W$_{4}$GaAlC$_{2}$ in #187 was studied in DFT (PBEsol), where its density of states within about 0.2 eV of the Fermi level equals 0.558 states/eV per atom. Within MACE-MPA-0 (machine-learned potential), In4Sn3Pb in I-42m is found to have a volume of 28.8 Å³ per atom. CoNi$_{2}$Si$_{6}$ in #71 was studied in vdW-DF-cx, where its density of states within about 0.2 eV of the Fermi level equals 0.147 states/eV per atom. Within DFT (PBE), BaCaHf$_{2}$O$_{6}$ in #123 is found to have a volume of 14.3 Å³ per atom. Within PBE+U, NaSrMnF$_{6}$ in #15 is found to have a largest spin moment on one atom of 3.820 μB. Ge$_{3}$Si$_{5}$ in #8 (+3% biaxial strain in (100), no Poisson relaxation) was studied in GFN1-xTB (tight binding), where its calculated band gap equals 0.20 eV. GaAl2N3 in C222 (at 7.5 GPa) was studied in HSE06@PBE, where its calculated band gap equals 4.65 eV. In experiments on GaAl2N3 (alloy, P63mc), the band gap is 4.87 eV (film, optical transmittance and reflectance). PbHgS2 in P3m1 was studied in DFT (PBEsol), where its mean electron mass equals 0.18 electron masses.